Experiment gives unstrained TiO2 (I41/amd) a volume of 11.37 Å³/atom (298 K, diffraction). We ran Buckingham (force field) on anatase TiO2 in I41/amd (-2% biaxial strain in the (001) plane) and found that its volume is 11.1 Å³ per atom. We ran r2SCAN on Y$_6$CSb$_2$S$_3$ in No. 12 and found that its volume is 24.2 Å³ per atom. When gold cobalt sulfide (AuCoS$_2$) in No. 166 is calculated with mBEEF, the volume is 16.8 Å³ per atom. When HfPoSe$_4$ in No. 10 is calculated with rVV10, the volume is 28.3 Å³ per atom.